Computed values

## CuSnO2 (P4mm), at 2 GPa
r2SCAN+D3(BJ) results
volume: 14.4 Å³/atom

## Pd2GeAl (C222)
SevenNet-l3i5 (machine-learned potential) results
volume: 15.7 Å³/atom

## Ru5Ir (R32)
GGA-PBEsol results
volume: 13.4 Å³/atom

## Li2BiNbO6 (R3), -1.5% biaxial strain in the (0001) plane
MACE-MPA-0 (machine-learned potential) results
volume: 11.4 Å³/atom

## RuAl (P-6m2)
GGA-PBE results
volume: 14.2 Å³/atom
experimental value: RuAl (Pm-3m): volume = 13.39 Å³/atom (diffraction)

## Zn4Te3S (Cc), P1 order with 42% unlike pairs
GGA-PBEsol results
volume: 25.4 Å³/atom

## Ti2V2Ru3Co5 (P6_3/mmc)
GGA-PBE results
volume: 13.3 Å³/atom

## IrNi2Si6 (Immm)
GGA-PBE results
volume: 14.1 Å³/atom

## FePt2Pd (P4/mmm)
EAM (force field) results
remark: not the ground state
volume: 13.9 Å³/atom

## tin disulfide (Ibam)
PET-OMAD-S+D3(BJ) (machine-learned potential) results
volume: 26.0 Å³/atom

## InSbTe3 (Immm)
GGA-PBE results
volume: 31.9 Å³/atom

## lutetium tantalate (Pmn2_1)
GGA-PBEsol results
volume: 21.0 Å³/atom
experimental value: LuTaO4 (P2/c): volume = 11.92 Å³/atom (diffraction)

## In4AsSb3 (Cmmm)
r2SCAN meta-GGA results
volume: 26.1 Å³/atom

## In2Al3BN6 (Cm)
SevenNet-0 (machine-learned potential) results
volume: 11.3 Å³/atom

## Cu2InAlO4 (P2/m), -1.6% biaxial strain in the (001) plane
MACE-MPA-0 (machine-learned potential) results
volume: 12.0 Å³/atom

## MgZn4O5 (Cm), -3.6% biaxial strain in the (100) plane
MACE-MPA-0 (machine-learned potential) results
volume: 11.9 Å³/atom

## LuSi2NbO8 (I-4m2)
MACE-MPA-0+D3(BJ) (machine-learned potential) results
volume: 11.0 Å³/atom

## BaMg14Ga (Amm2)
r2SCAN meta-GGA results
volume: 24.2 Å³/atom

## TiWCN (R3m), at 6 GPa
GGA-PBE results
volume: 10.0 Å³/atom

## Si2GeO6 (C222), -1.2% biaxial strain in the (100) plane
GGA-PBEsol results
volume: 14.7 Å³/atom

## W6CdSnSe6 (P-6)
PET-OMat-S (machine-learned potential) results
volume: 21.7 Å³/atom

## Ti3Zn (Pmm2), -1.5% biaxial strain in the (001) plane
WC results
volume: 15.7 Å³/atom

## Zr2SnGeO8 (Cmm2)
PET-MAD-S 1.6 (machine-learned potential) results
volume: 11.7 Å³/atom

## AgTe3 (R3m)
GGA-PBEsol results
volume: 26.8 Å³/atom
experimental value: volume = 28.44 Å³/atom (diffraction)